Simulation summary

Formula	Symmetry	Case	Theory	Calculated smallest direct gap [eV]	experiment
Cd2SSe	P-4m2	+3% biaxial strain in the (001) plane	WC	0.524	-
AgBiS2	R-3m	-	vdW-DF-cx	1.096	-
AsScSe$_2$Te	R3m, #160	-	PBE+D3(BJ)	0.345	-
HgGa2S4	Ama2	+2.4% biaxial strain in the (001) plane, other dimensions held	HSE06@PBE	1.566	unstrained HgGa2S4 (I-4): smallest direct gap 2.84 eV
LiNaNb$_2$O$_6$	R3, #146	-	GW (G0W0 from PBE)	4.650	-
CdS$_2$Sn	R3m, #160	-1.5% [1$\bar{1}$00] uniaxial strain	r2SCAN+rVV10	0.827	-
Na3LiS4	P-6m2	-	GGA-PBEsol	1.095	-
TiSiO$_4$ (titanium orthosilicate)	Cmmm, #65	+1.6% [100] uniaxial strain	GW (G0W0 from PBE)	2.710	-
rock-salt boron nitride	-	-	r2SCANh	7.171	BN (hexagonal (layered), P63/mmc): smallest direct gap 6.42 eV (film, 300 K, photocurrent excitation spectroscopy)
Mo$_3$O$_{12}$W	Pm, #6	-1% [100] uniaxial strain	vdW-DF-C09	2.028	-
Mg4ScNbO8	I-4	-	GGA-PBE	3.549	-
InS (indium monosulfide)	P$\bar{6}$m2, #187	with the lattice vectors of InSe	r2SCAN+rVV10	0.846	unstrained InS (orthorhombic, Pnnm): smallest direct gap 2.58 eV (single crystal, 10 K, optical absorption)
BaTaSbO6	F-43m	-	GGA-PBEsol	2.585	-
CaO$_7$Sr$_2$Zr$_2$	I4mm, #107	with the lattice vectors of Sr$_2$CaTi$_2$O$_7$	GGA-PBE	3.425	-
Cd3Zn3STe5	Cm	-1.5% biaxial strain in the (001) plane	LDA	0.647	-
Sn4S7Te	R3m	-1% biaxial strain in the (0001) plane	HSE	0.868	-